Calculated properties

crystal; symmetry; case; theory; remark; result; measured
Rh2GaGe; Fm-3m, no. 225; -; DFT-PBEsol; without LO-TO splitting; maximum zone-center phonon frequency (no LO-TO splitting) 193 cm⁻¹; -
delafossite PdCoO2; R-3m, no. 166; -1.2% biaxial strain parallel to (0001); PET-MAD-S 1.6 (machine-learned potential); without LO-TO splitting; maximum zone-center phonon frequency (no LO-TO splitting) 704 cm⁻¹; unstrained PdCoO2 (delafossite, R-3m): highest zone-centre phonon 730 cm⁻¹ (single crystal)
MoNiRu; P-6m2; on the lattice of MoNiCu; DFT (r2SCAN); -; total magnetic moment per atom 0.26 μ_B/atom; -
Ag2CdGeTe4; I-42m, no. 121; -; DFT (r2SCAN); -; formation energy from the elements -0.21 eV/atom; -
Na3AlP2; Ibam, no. 72; -; SCAN+rVV10; -; formation energy from the elements -0.65 eV/atom; -
Li3ScAs2; P-3m1, no. 164; -; hybrid DFT (HSE06); doubtful; theoretical direct band gap 1.353 eV; -
Sn5Si3; Cm; -; r²SCAN+rVV10; -; formation energy from the elements 0.13 eV/atom; -
CoNi3Si8; Pm-3m, no. 221; -; DFT (LDA); -; theoretical E_gap 0.00 eV; -